First-principles data

Be₂PI [Pna2₁] was studied in DD-r2SCANH with spin-orbit coupling, where its excess of the least direct gap over the band gap by DD-r2SCANH equals 0.00 eV.
Within r²SCAN, NaTl₄ScO₄ [I-4] is found to have a density of 7.45 g/cm³, an energy above competing phases of 186 meV/atom and a cohesive energy of 3.94 eV/atom.
Within r²SCAN, La₃Mg₂Ag₃Cd [Amm2] is found to have a logarithmic mean energy of the phonons that couple in r2SCAN of 8.5 meV, a London penetration depth without defects in r2SCAN of 79 nm, a coherence length without defects in r2SCAN of 106 nm, a spread of the superconducting gap over the Fermi surface in r2SCAN of 21 %, a product of λ and the phonons' mean square energy in r2SCAN of 82 meV² and a thermodynamic critical field at 0 K of 30 mT.
Within HSE06+D3, ZrSeS [P3m1] is found to have a volume of 23 Å³/atom.
GaGeSiAs [R3m] was studied in r²SCAN, where its volume equals 22 Å³/atom.
CdCN2 [R-3m] (temperature: 300) was studied in Boltzmann equation in PET-MAD (on a structure that the potential relaxed and DFT didn't), where its mean lattice thermal conductivity at 300 K by the Boltzmann equation in a learned potential equals 5.90 W/(m K), its lattice thermal conductivity in its best direction at 300 K by the Boltzmann equation in a learned potential equals 7.20 W/(m K), its lattice thermal conductivity in its worst direction at 300 K by the Boltzmann equation in a learned potential equals 5.20 W/(m K), its ratio of the best direction's lattice thermal conductivity to the worst's at 300 K by the Boltzmann equation in a learned potential equals 1.39, its mean lattice thermal conductivity with one isotope of each element at 300 K by the Boltzmann equation in a learned potential equals 5.90 W/(m K) and its mean width of the phonons, as a share of their frequency, at 300 K by the Boltzmann equation in a learned potential equals 4.5 %.
Ca₂PdTiO₆ [R3] was studied in r2SCAN, of the electrons alone, at long wavelengths, where its refractive index equals 2.315 and its birefringence equals 0.390.
Within rev-vdW-DF2, CaBeAsI [P-3m1] is found to have a volume of 25 Å³/atom.
KBaNiGe [Cmcm] was studied in r²SCAN, where its formation energy equals -0.4 eV/atom.
Li₂ZnO₂ [P-4m2] was studied in r2SCAN+D4, where its magnetic moment equals 0.0 μB/atom.
Within vdW-DF-cx, NbSCl [P6₃mc] is found to have a density of 4.65 g/cm³ and an energy above competing phases of 22 meV/atom.
Within r2SCAN+rVV10 with independent particles and HSE06's gap, at 589 nm, germanium disulfide [P4₂/nmc] is found to have a birefringence at 589 nm, if that lies below the direct gap of 0.014 and a refractive index at 589 nm, if that lies below the direct gap of 2.54.
Within r²SCAN, AuCrSe₄ [P2/m] is found to have a volume of 23 Å³/atom.
NaGeClF2 [P21/m] was studied in perturbation theory for the dielectric response (r2SCAN), where its electronic permittivity behind the polarons equals 2.98.
TiSi₃Se₄S₄ [P-4] was studied in the Bethe-Salpeter equation (on r2SCAN's bands), where its binding energy of the lowest singlet exciton by the Bethe-Salpeter equation equals 0.277 eV, its height of the first bright exciton above the lowest singlet equals 0.000 meV, its total oscillator strength of the first bright exciton equals 0.18 per nm³ and its height of the lowest singlet exciton above the lowest triplet equals 45.3 meV.
Within scattering in proportion to the density of states in r2SCAN with spin-orbit coupling, YAlH₆ [R-3m] (temperature: 600, doping: 21) is found to have a Seebeck coefficient with 10²¹ electrons per cm³ at 600 K, with scattering in proportion to the density of states of -37 μV/K and a Seebeck coefficient with 10²¹ holes per cm³ at 600 K, with scattering in proportion to the density of states of 85 μV/K.
Within GGA-PBE, silver indium telluride [Pmc2₁] is found to have a formation energy of -0.3 eV/atom. Measurements on AgInTe2 (I-42d) find a formation enthalpy of -123 kJ/mol, or -0.3187 eV/atom.
La₂MgO₄ [P4₂/ncm] was studied in r²SCAN, where its electronic permittivity equals 4.44, its lowest optical vibration at Γ equals 76 cm⁻¹, its highest vibration at Γ, with the longitudinal shift equals 697 cm⁻¹ and its mean frequency of the polar vibrations equals 190 cm⁻¹.
Within PBEsol, at 300 K with vibrations, PmTmMg₂ [Fm-3m] is found to have a volume at 300 K with vibrations by PBEsol of 26.86 Å³ per atom.
KIrB [P4/nmm] was studied in GGA-PBEsol, where its magnetic moment equals 0.0 μB/atom.
Within r2SCAN+rVV10, La₂RhAs [R-3m] is found to have a volume of 27 Å³/atom.
Within r²SCAN, Pd3TlInS2 [R-3m] is found to have a resistivity at 300 K of a square wire 8 nm wide in r2SCAN of 85.9 μΩ cm.
Within HSE, BiZnO3 [R3] is found to have a formation energy of -1.1 eV/atom.
K2PdAs2 [Cmcm] was studied in r2SCAN+rVV10, where its density equals 4.05 g/cm³, its energy above competing phases equals -69 meV/atom and its cohesive energy equals 3.09 eV/atom.
antiperovskite La₃AlN was studied in r²SCAN, where its volume equals 27 Å³/atom.
Li₃DySb₂ [P-3m1] was studied in PBEsol, quasi-harmonic to first order, where its mean linear thermal expansion at 300 K by PBEsol equals 19.9 10⁻⁶/K, its mean Grüneisen parameter at 300 K by PBEsol equals 1.51 and its thermal pressure coefficient at 300 K by PBEsol equals 2.73 MPa/K.
Rb2ZrS3 [Cmcm] (gap: HSE06, wavelength: 589, thickness: 500) was studied in r2SCAN+rVV10 with independent particles and HSE06's gap, where absorption reaches 1 per μm, where its photon energy at which absorption reaches 1 per μm equals 2.65 eV.
SrCdSi [P-6m2] was studied in a learned potential, on a structure that the potential relaxed and DFT didn't, where its volume by a learned potential, on a structure that it relaxed and DFT didn't equals 26.47 Å³ per atom, its formation energy by a learned potential, on a structure that it relaxed and DFT didn't equals -0.335 eV per atom and its energy above rivals by a learned potential, on a structure that it relaxed and DFT didn't equals 58 meV per atom.
Within r²SCAN, LuMgPd [P-62m] is found to have a share of sunlight that a flat surface absorbs of 31 %, a plasmonic quality −ε1/ε2 at 633 nm of 0.67, a reflectance at 633 nm of 63 %, a transmittance of daylight through a film 10 nm thick of 34 %, a contrast of the reflectance between polarisations at 633 nm of 2 points and a mean ε2 of the transitions between bands from 800 to 2500 nm of 47.1.
nickel disulfide [P-4m2] was studied in r²SCAN, where its volume equals 19 Å³/atom. When NiS2 (Pa-3) is measured, the volume is 15.33 Å³/atom (diffraction).
Within GGA-PBEsol, LaAlSi₂ [P-3m1] is found to have a resistivity at 300 K of 26 μΩ cm.
L12 FeNi3 [Pm-3m] was studied in r²SCAN, where its volume equals 11 Å³/atom. When FeNi3 (Pm-3m) is measured, the volume is 11.14 Å³/atom (diffraction).